We ran PET-MAD-S 1.6 (machine-learned potential) on cubic perovskite BaZrO$_{3}$ (pressurized to 5 GPa) and found that its mean atomic volume is 14.4 Å3/atom. In experiments on BaZrO3 (Pm-3m) at ambient pressure, the volume is 14.73 Å³/atom (diffraction).
When Ta$_{2}$NbSi$_{6}$ (space group C222) is calculated with r²SCAN, the mean atomic volume is 14.5 Å3/atom.
We ran PBE on ZnGeN2 (space group R-3m) and found that its mean atomic volume is 9.9 Å3/atom. In the lab, ZnGeN2 (Pna21) shows a volume of 11.40 Å³/atom (diffraction).
When InGaSe2 (space group I222) (-0.75% biaxial strain in the (001) plane) is calculated with PBEsol, the mean atomic volume is 24.2 Å3/atom.
We ran PBE+D3(BJ) on PbGeP$_{2}$ (space group P3m1) ((0001) biaxial strain, ε = -2.4%) and found that its mean atomic volume is 25.8 Å3/atom.
We ran PBE on Ta2CSi (space group Pmmn) (at 3 GPa) and found that its mean atomic volume is 14.0 Å3/atom.
When CoF2 (space group P42/mnm) (-2.4% biaxial strain in the (001) plane) is calculated with r²SCAN, the mean atomic volume is 11.2 Å3/atom. As measured, unstrained CoF2 (P42/mnm) has a volume of 11.69 Å³/atom (diffraction).
When CoSi2 (space group I4/mmm) is calculated with PET-OMat-S (machine-learned potential), the mean atomic volume is 12.1 Å3/atom. Measurements on CoSi2 (Fm-3m) find a volume of 12.87 Å³/atom (diffraction).
We ran AM05 on Cu3Au-type MnPt$_{3}$ and found that its mean atomic volume is 14.4 Å3/atom. As measured, MnPt3 (Pm-3m) has a volume of 14.83 Å³/atom (diffraction).
When Te$_{8}$Se (space group C2) is calculated with PBEsol, the mean atomic volume is 31.1 Å3/atom.
When Cu$_{2}$CoSnSe$_{4}$ (space group Fmm2) is calculated with PBEsol, the mean atomic volume is 21.8 Å3/atom. Experimentally, Cu2CoSnSe4 (I-42m) has a volume of 22.72 Å³/atom (diffraction).
We ran PBEsol on MgTe (space group P6$_{3}$mc) and found that its mean atomic volume is 33.4 Å3/atom.
We ran PBE on La$_{2}$NiSnO$_{6}$ (space group P2$_{1}$/c) (spin-restricted) and found that its mean atomic volume is 13.2 Å3/atom.
We ran MACE-MPA-0+D3(BJ) (machine-learned potential) on W$_{2}$Mo$_{2}$S$_{7}$Se (space group P3m1) ((0001) biaxial strain, ε = -1.5%) and found that its mean atomic volume is 17.7 Å3/atom.
When FeNiCdPb (space group P4mm) is calculated with PBEsol, the mean atomic volume is 16.3 Å3/atom.
We ran PET-MAD-S 1.6+D3(BJ) (machine-learned potential) on SnTiS$_{4}$ (space group P3m1) and found that its mean atomic volume is 21.3 Å3/atom.
When wurtzite GaAs (space group P6$_{3}$mc) ((0001) biaxial strain, ε = -3%) is calculated with MACE-MPA-0 (machine-learned potential), the mean atomic volume is 22.7 Å3/atom. In experiments on unstrained GaAs (F-43m), the volume is 22.59 Å³/atom (diffraction).
We ran PBE+D3(BJ) on Hg$_{6}$SeS$_{2}$Te$_{3}$ (space group P31m) and found that its mean atomic volume is 31.4 Å3/atom.
We ran PET-OMat-S (machine-learned potential) on Ni$_{3}$Au$_{3}$Sn$_{2}$ (space group Pmm2) and found that its mean atomic volume is 16.4 Å3/atom.
We ran PET-OMAD-S (machine-learned potential) on InGa$_{3}$N$_{4}$ (space group P3m1) ((0001) biaxial strain, ε = +1%) and found that its mean atomic volume is 12.6 Å3/atom.
We ran LDA on Ge$_{3}$SnS$_{2}$Te$_{2}$ (space group P4/mmm) (pressurized to 1.5 GPa) and found that its mean atomic volume is 23.1 Å3/atom.
When Na (space group Im-3m) is calculated with PBEsol, the mean atomic volume is 36.3 Å3/atom. In experiments on it, the volume is 39.49 Å³/atom (293 K, diffraction).
When IrCo$_{2}$Al$_{6}$ (space group P4/mmm) (pressurized to 4 GPa) is calculated with PBEsol, the mean atomic volume is 15.0 Å3/atom.
We ran SevenNet-0+D3(BJ) (machine-learned potential) on ZrTiS4 (space group P-3m1) (+2% biaxial strain in the (0001) plane) and found that its mean atomic volume is 20.4 Å3/atom.